DFT results

formula  space group  case  theory  calculated band gap [eV]  lab value
AsB3Ga2N4  Imm2, no. 44  -  rev-vdW-DF2  0.00  -
Rh2W  I4/mmm, no. 139  -  HSE06  0.00  -
1T-HfSe2  P-3m1  +3% uniaxial strain along [1-100]  B1WC  1.24  unstrained HfSe2 (P-3m1): band gap = 1.1 eV
Pb2SSeSnTe  Cm, no. 8  -  HSE06  0.43  -
Ruddlesden-Popper Sr2TiO4  I4/mmm  -  TM  2.10  band gap = 3.25 eV (powder, photoelectrochemical photocurrent spectrum)
chalcopyrite CdGeP2  I-42d  +1.5% biaxial strain in the (001) plane  M06-SX  1.69  unstrained CdGeP2 (chalcopyrite, I-42d): band gap = 1.8 eV (298 K)
Fe4GaNi2Zn  P-4m2, no. 115  -  r²SCAN  0.00  -
HgTe2Zn  P3m1, no. 156  -  LC-ωPBE  5.13  -
Cd2Hg2S2SeTe  P4/mmm, no. 123  -  HSE06  0.00  -
Al3Ga3Ir2Rh4  Pmmm, no. 47  +2.4% uniaxial strain along [100]  HSE06  0.00  -
C14 Os2Y  P63/mmc, no. 194  +1.2% biaxial strain in the (0001) plane  PBEsol  0.00  unstrained Os2Y (P63/mmc): band gap = 0 eV (a metal, no gap)
SSnTe  Cm, no. 8  -  HSEsol  0.00  -
SeTe  C2/m, no. 12  -1% biaxial strain in the (001) plane  MN12-SX  0.00  unstrained Se0.5Te0.5 (alloy, P3121): optical gap = 0.75 eV (approximate, nominal composition, optical absorption)
Ba2O6SeZn  R-3m, no. 166  -  mBJ  2.96  -
BIn3P2Sb2  Pm, no. 6  -  HSE06  0.00  -
Ba2HfOS3  Immm, no. 71  +1% biaxial strain in the (001) plane  SCAN0  3.55  -